First-principles data

We ran DFT (PBE) on HoPt2 (Fd-3m) and found that its formation energy is -1.10 eV/atom.

We ran DFT (PBEsol) on Cs2CdGe3Se8 (P2_12_12_1) and found that its formation energy is -0.62 eV/atom.

Experimentally, AlOCl (Pmmn) has a formation enthalpy of -794.8 kJ/mol, or -2.746 eV/atom (powder, 298 K, solution calorimetry). We ran rev-vdW-DF2 on AlOCl (Pmmn) and found that its formation energy is -2.55 eV/atom.

When V6O13 (C2/m) is measured, the formation enthalpy is -1062 kcal/mol (298 K). We ran vdW-DF2 on V6O13 (C2/m) and found that its formation energy is -2.66 eV/atom.

When HoCoO3 (Pnma) is calculated with vdW-DF3-opt2, the formation energy is -2.56 eV/atom.

We ran vdW-DF-cx on CsLu7Se11 (Cmce) and found that its formation energy is -1.82 eV/atom.

Experimentally, Co2FeSi (Fm-3m) has a formation enthalpy of -154 kJ/mol (powder, 298 K, high-temperature direct synthesis calorimetry). When Co2FeSi (Fm-3m) is calculated with DFT (PBEsol), the formation energy is -0.39 eV/atom.

We ran r²SCAN+rVV10, corrected for spin-orbit coupling on Ag2MoI4O14 (C2/c) and found that its formation energy is -0.67 eV/atom.